{"formula": "Ti2NbN3", "sg": "Immm", "case": "(010) surface, 8.6 Å film", "xc": "RPBE", "remark": "doubtful: it includes the strain energy of another functional's geometry", "surface energy [J/m2]": 0.96}
{"formula": "B20-type MnGe", "xc": "LDA", "magnetic moment [μB/atom]": 0.53, "measured": "saturation moment per atom = 0.95 μB (B20, in a saturating field, 5 K, approximate; field-induced technical saturation above about 13 T, helimagnet, magnetization curves)"}
{"formula": "PdNi4", "sg": "C2/m", "xc": "PBEsol", "volume [Å³/atom]": 11.3}
{"formula": "In3PAsSb", "sg": "P3m1", "case": "(11-20) surface, 6.5 Å film", "xc": "MS2", "computed smallest direct gap [eV]": 0.618}
{"formula": "RbK3Bi8", "sg": "P-4m2", "xc": "PET-MAD-S 1.6 (machine-learned potential)", "volume [Å³/atom]": 36.3}
{"formula": "CrNbC2", "case": "(11-20) film, about 7 Å thick (on the ordered crystal's own axes), with Al for the outermost Cr", "xc": "PBE", "remark": "doubtful", "density of states within about 0.2 eV of the Fermi level [states/eV per atom]": 0.495}
{"formula": "TiVO4", "sg": "Cmcm", "xc": "LDA", "computed band gap [eV]": 0.00}
{"formula": "cubic Li2S", "xc": "PBEsol", "volume [Å³/atom]": 15.1, "measured": "volume = 15.62 Å³/atom (diffraction)"}
{"formula": "Y2ZrSiO7", "sg": "Cm", "xc": "HSE06@PBE", "computed band gap [eV]": 6.43}
{"formula": "RuAsP", "sg": "Pmn21", "case": "neutral antisite arsenic on the ruthenium sublattice, supercell size: 24 atoms, reference: pure elements", "xc": "PBE", "remark": "doubtful: it includes the strain energy of another functional's geometry", "formation energy [eV]": 4.25}
{"formula": "Cd(001)", "sg": "I4/mmm", "case": "13.1 Å thick", "xc": "PBEsol", "surface energy [J/m2]": 0.93, "measured": "Cd (phase not stated): mean surface energy = 0.67 J/m² (573 K)"}
{"formula": "MnCu2(0001)", "sg": "P-3m1", "case": "18.7 Å thick", "xc": "LDA", "remark": "doubtful", "surface energy [J/m2]": 2.08}
{"formula": "GeSb2Te4", "sg": "R3m", "case": "nanosheet, 2L", "xc": "r2SCAN+rVV10", "remark": "doubtful", "ionization potential [eV]": 4.21}
{"formula": "ZnFeTe2(11-20)", "sg": "P-3m1", "case": "8.3 Å thick", "xc": "PET-OMat-S (machine-learned potential)", "surface energy [J/m2]": 0.31}
{"formula": "IrCo(001)", "sg": "C2/m", "case": "4.3 Å thick", "xc": "RPBE", "density of states within about 0.2 eV of the Fermi level [states/eV per atom]": 1.339, "spin polarisation near the Fermi level [%]": -3.82, "largest spin moment on one atom [μB]": 1.759}
{"formula": "Al2CoCu", "sg": "P4/mmm", "case": "aluminum-site manganese, x_Mn = 12.5%", "xc": "PBEsol", "density of states within about 0.4 eV of the Fermi level [states/eV per atom]": 0.453, "spin polarisation near the Fermi level [%]": 1.82, "net spin moment of the cell [μB]": 5.338, "largest spin moment on one atom [μB]": 3.039}
{"formula": "CoCu2", "case": "film, in (001) orientation,, ~11 Å thick, outermost Cu replaced by Ni", "xc": "PBEsol", "work function [eV]": 4.79}
{"formula": "Ta2NbC3(10-10)", "sg": "P-3m1", "case": "8.2 Å thick", "xc": "PET-OMat-S (machine-learned potential)", "surface energy [J/m2]": 3.04}
{"formula": "NiCuAl2(100)", "sg": "Imm2", "case": "8.2 Å thick", "xc": "LDA", "work function [eV]": 4.43}
{"formula": "zinc-blende GaP(110)", "case": "7.7 Å thick", "xc": "HSE06@PBE", "electron affinity [eV]": 3.93, "measured": "electron affinity = 3.74 eV ((110) face, photoemission ionisation energy less the band gap)"}
{"formula": "chalcopyrite CuGaSe2(110)", "case": "8.0 Å thick", "xc": "r2SCAN+D3(BJ)", "electron affinity [eV]": 3.80, "measured": "CuGaSe2 (I-42d): electron affinity = 4 eV"}
{"formula": "Na2CoFeF6", "sg": "C2/m", "case": "(110) surface, 8.9 Å film", "xc": "PBE", "ionization potential [eV]": 4.33}
{"formula": "TaSeTe", "sg": "R3m", "case": "nanosheet, 2L", "xc": "PBE+D3(BJ)", "density of states within about 0.2 eV of the Fermi level [states/eV per atom]": 0.886}
{"formula": "PbGeC2", "sg": "P-4m2", "xc": "PBEsol", "computed widest gap near the Fermi level [eV]": 0.442, "computed gap between filled and empty levels [eV]": 0.442}